According to PET-OMat-S (machine-learned potential), C2 Ge1 Pb3 (space group P3m1) (remark: doubtful: it includes the strain energy of another functional's geometry) has a formation energy from the elements of 1.15 eV atom⁻¹.

At the GGA-PBEsol level, Br1 Ca1 Cl1 (space group P2/m) (+1.2% isotropic strain within the (001) plane) shows an ε_s of 7.5.

At the GGA-PBEsol level, a sheet of PbO (+0.5% biaxial strain in its plane) shows an electron affinity χ of 2.18 eV.

According to GGA-PBEsol, Ga2AlN3 (space group P3m1) (P3m1 order with 33% unlike pairs) has an energy difference ΔE with respect to the P3m1 arrangement having 17% dissimilar-atom pairs of 1.011 meV per atom.

At the GGA-PBE level, CuAu-type MgIn (-2% isotropic strain within the (110) plane) shows an average DOS within approximately ±0.2 eV of the Fermi level of 0.405 states/eV per atom, a Fermi-surface average of v_F of 12.67 10⁵ m/s and an average of the two in-plane principal stresses (tension taken as positive) of -1.497 GPa.

According to GFN1-xTB (tight binding), WMoSe4 (space group P-6m2) (+2% biaxial strain in the (0001) plane, other dimensions held) (remark: doubtful: it relaxed to a cell whose proportions differ from the given one's by over 8%) has a lowest zone-center optical phonon frequency (negative if imaginary) of 16.73 cm^-1.

According to revPBE+D3(BJ), Cd1 Cl2 (space group R-3m) (+1% isotropic strain within the (0001) plane) (remark: doubtful) has an orientationally averaged effective hole mass (harmonic average) of 1.256 mₑ.

At the GGA-PBE level, Ti2PtPdSi4 (space group Pm) (at 5 GPa) shows a volume per atom of 14.5 Å3/atom.

According to GGA-PBE, Mn1 Sb9 Zr5 (space group P4/n) has a maximum local spin moment of 3.310 μB.

According to PBE+U, Eu6 Mg23 Si1 (space group Fm-3m) has a volume per atom of 27.2 Å3/atom.

At the GGA-PBEsol level, In2GaP2As (space group P3m1) (+3% biaxial strain in the (10-10) plane) shows a volume per atom of 25.5 Å3/atom.

At the GGA-PBE level, Cl1 I1 Pb1 (space group F-43m) (remark: doubtful: the cell is unstable against strain in DFT) shows an elastic constant C11 of 53.79 GPa, an elastic constant C12 of 17.65 GPa and an elastic constant C44 of -14.07 GPa.

According to DFT-LDA, Cu4 In1 Y1 (space group F-43m) has a formation energy from the elements of -0.31 eV atom⁻¹.

At the GGA-PBEsol level, Ruddlesden-Popper Sr2SnO4 (space group I4/mmm) (under biaxial strain of +1.6% in the (110) plane, other dimensions fixed) shows an elastic strain energy of 6.176 meV per atom and an average of the two in-plane principal stresses (tension taken as positive) of 4.314 GPa.

At the GGA-PBE level, a sheet of ReSSe shows a lowest zone-center optical phonon frequency (negative if imaginary) of 150.6 cm^-1.

According to GGA-PBE, Al2 La1 O6 Sc1 (space group R32) (remark: without LO-TO splitting) has an ω_max(Γ) of 734 cm^-1.

At the HSE06@PBE level, an isolated sheet of Nb1 Re1 S4 shows a computed minimum vertical band gap of 2.072 eV.

At the GGA-PBE level, ordered Hf0.5Zr0.5Mo2 (space group F-43m) shows an average DOS within approximately ±0.2 eV of the Fermi level of 0.553 states/eV per atom.

In the lab, unstrained Zn3P2 (P42/nmc) shows a density of 4.55 g/cm³ (288 to 298 K). In the lab, unstrained Zn3P2 (tetragonal, P42/nmc) shows a = 8.097, c = 11.45 Å. According to GGA-PBEsol, tetragonal Zn3P2 (-1% isotropic strain within the (001) plane) has a unit-cell edge length a of 7.902 Å, a cell parameter along the c axis of 11.33 Å, a volumetric mass density of 4.845 g/cc, an avg. NN distance r_NN of 2.338 Å, a shortest bond length from P to its first coordination sphere of 2.312 Å and a longest P–neighbour distance in the first coordination sphere of 2.541 Å.

At the DFT-LDA level, Ge2 Sn1 Te3 (space group I4/mmm) shows a computed electronic band gap of 0.00 eV.

According to GGA-PBE, Al1 Li1 Zn1 (space group P4mm) has a computed electronic band gap of 0.00 eV.

According to GGA-PBE, ordered NbAs0.125P0.875 (space group C2) (under biaxial strain of +1.5% in the (001) plane, other dimensions fixed) has an elastic strain energy of 9.424 meV per atom and an average of the two in-plane principal stresses (tension taken as positive) of 6.297 GPa.

Measurements on In1 N1 (P63mc) find a volume of 15.39 Å³/atom (diffraction). According to GGA-PBE, In1 N1 has a volume per atom of 16.5 Å3/atom.

At the HSE06@PBE level, Ba1 Cl1 F1 (space group P4/nmm) (cell parameters taken from PbFCl) shows a computed minimum vertical band gap of 6.516 eV.

According to SevenNet-l3i5+D3(BJ) (machine-learned potential), ordered GaSe0.625S0.375 (space group Cm) (under biaxial strain of -3.6% in the (100) plane, other dimensions fixed) has an elastic strain energy of 27.74 meV per atom and an average of the two in-plane principal stresses (tension taken as positive) of -5.760 GPa.

At the GFN1-xTB (tight binding) level, Al1 Ga1 In1 P3 (space group P3m1) (+3% isotropic strain within the (0001) plane) shows an elastic strain energy of 17.04 meV per atom and an average of the two in-plane principal stresses (tension taken as positive) of 3.797 GPa.

According to revPBE+D3(BJ), ordered Mg0.5Zn0.5O (space group P-6m2) (ε_[0001] = +1.6%, uniaxial) has a volume per atom of 11.5 Å3/atom.

According to PET-MAD-S 1.6 (machine-learned potential), In1 N3 Sc2 (space group P-3m1) has a volume per atom of 11.7 Å3/atom.

According to LAK, Pt1 Te4 V1 (space group P2/m) has a net magnetization of 0.30 Bohr magnetons per atom.

At the PET-MAD-S 1.6 (machine-learned potential) level, ordered LuAs0.75P0.25 (space group Pm-3m) shows a volume per atom of 22.3 Å3/atom.

At the GGA-PBE level, Fe (space group I4/mmm) (under biaxial strain of -3.6% in the (110) plane, other dimensions fixed) shows an avg. NN distance r_NN of 2.376 Å, a shortest bond length from Fe to its first coordination sphere of 2.376 Å and a longest Fe–neighbour distance in the first coordination sphere of 2.464 Å.

At the DFT-LDA level, Mg6 S2 Se3 Te1 (space group P3m1) shows an elastic constant C13 of 38.09 GPa, an elastic constant C33 of 71.03 GPa, an elastic constant C44 of 13.29 GPa, a Poisson's ratio (Voigt–Reuss–Hill average) of 0.366, a polycrystalline longitudinal elastic wave velocity v_l of 4.723 km s⁻¹ and a transverse wave speed c_T in a polycrystalline solid of 2.171 km s⁻¹.